First-principles data

With PBEsol, we obtain for BSiPN4 (space group R3) a lowest optical phonon at the zone centre (negative if imaginary) of 190.1 cm⁻¹, a mean electronic relative permittivity of 3.803, a long-wavelength refractive index (mean over directions) of 1.950 and a birefringence (extraordinary less ordinary index) of -0.011. With rev-vdW-DF2, we obtain for RbMgCl3 (space group Pm-3m) a volume of 25.5 Å³ per atom. In the lab, RbMgCl3 (P63/mmc) shows a volume of 25.54 Å³/atom (diffraction). Calculations on Ga2AlAs3 (space group P3m1) (pressurized to 4 GPa) with GFN1-xTB (tight binding) yield a volume of 21.9 Å³ per atom. Calculations on PdNi2Ge4 (space group R-3m) with LDA yield a density of states within about 0.2 eV of the Fermi level of 0.332 states/eV per atom. With PBEsol, we obtain for Sr2GeO4 (space group P21/m) (pressurized to 4 GPa) (remark: without LO-TO splitting) a highest zone-center phonon of 746 cm⁻¹. Calculations on Mg2La2Cu2Si3Ge (space group C2) with vdW-DF-cx yield a density of states within about 0.2 eV of the Fermi level of 0.406 states/eV per atom. With PBEsol, we obtain for AgAuPbO2 (space group C2/c) a volume of 17.2 Å³ per atom. Calculations on NaInP2Se3S3 (space group P1) (lattice parameters set to NaAlP2Se3S3 values) with HSE06+D3 (remark: without LO-TO splitting) yield a highest zone-center phonon of 589 cm⁻¹. With WC, we obtain for TiRh2Al (space group Fm-3m) a density of states within about 0.2 eV of the Fermi level of 0.848 states/eV per atom and a mean Fermi velocity of 2.573 10⁵ m/s. Calculations on V6MoRh (space group Cmmm) with PET-MAD-S 1.6 (machine-learned potential) yield a formation energy of -0.22 eV per atom. Calculations on Ca2O2Cl3 (space group C2/m) with r2SCAN yield a mean distance from Cl to its 3 nearest neighbours of 2.798 Å. With SevenNet-l3i5 (machine-learned potential), we obtain for Ga4GeO4 (space group I-4) a lowest optical phonon at the zone centre (negative if imaginary) of 92.88 cm⁻¹. With PET-OMat-S (machine-learned potential), we obtain for ordered AgTe0.25S1.75 (space group P1) ((001) plane strained biaxially by +3.6%) an energy relative to the unstrained cell of 8.592 meV/atom and a mean in-plane stress, positive in tension of 1.613 GPa. With PBEsol, we obtain for Zr3CuZn2 (space group P4/mmm) a lowest optical phonon at the zone centre (negative if imaginary) of 92.97 cm⁻¹. Calculations on Sr2CrNbO6 (space group C2/m) (+1% uniaxial strain along [010]) with PET-OMat-S+D3(BJ) (machine-learned potential) (remark: not the ground state; without LO-TO splitting) yield a highest zone-center phonon of 809 cm⁻¹. With r²SCAN+rVV10, we obtain for Ti2SnS6 (space group P-3m1) a volume of 20.6 Å³ per atom.